Computed values

Formula  Space group  Case  Theory  Remark  Result  measured
Sc-Mn-Al compound Sc₄Mn₇Al  P-3m1, No. 164  uniaxial [11-20] strain of -3%  r2SCAN  -  DOS within ~0.4 eV of E_F 1.007 states/eV per atom; strain-induced change in total energy 6.111 meV/atom; σ (uniaxial, tension positive) -4.533 GPa  -
V2WMoS8  Pmm2  +0.75% biaxial strain in the (010) plane  PBE+D3(BJ)  doubtful  DOS within ~0.4 eV of E_F 0.456 states/eV per atom  -
HfZr₃Ti₂N₆ (hafnium zirconium titanium nitride)  P-3m1, No. 164  uniaxial [11-20] strain of +2%  PBE  -  DOS within ~0.4 eV of E_F 0.343 states/eV per atom  -
Sc-Mn-Sn compound ScMn₆Sn₆  P6/mmm, No. 191  ferromagnetic (0001) planes stacked antiferromagnetically  PBEsol  -  DOS within ~0.4 eV of E_F 0.747 states/eV per atom; maximum local spin moment 2.252 Bohr magnetons; total energy relative to the ferromagnetically initialized calculation 60.76 meV per Mn atom  ScMn6Sn6 (P6/mmm): ordered moment 2.19 μB (for Mn, 2 K, neutron diffraction)
SnCd₅O₆ (tin cadmium oxide)  P31m, No. 157  -  PBE+U  -  DOS within ~0.4 eV of E_F 0.106 states/eV per atom  -
Cu₄SnSiO₈  P2/m, No. 10  under biaxial strain of +3% in the (001) plane, other dimensions fixed  PBE  doubtful: the average over energy may be far from the value at the Fermi level itself, and can even change the other way  DOS within ~0.4 eV of E_F 0.576 states/eV per atom  -
perovskite-type CdVO₃  -  -  revTPSS  -  DOS within ~0.4 eV of E_F 0.362 states/eV per atom; spin polarization around the Fermi energy 88.44 %; maximum local spin moment 0.987 Bohr magnetons  -
Mo₃ReS₈ (molybdenum rhenium sulfide)  Imm2, No. 44  under biaxial strain of +1.5% in the (010) plane, other dimensions fixed  PBE+D3(BJ)  -  DOS within ~0.4 eV of E_F 0.258 states/eV per atom; strain-induced change in total energy 5.018 meV/atom; mean in-plane stress (negative in compression) 3.224 GPa  -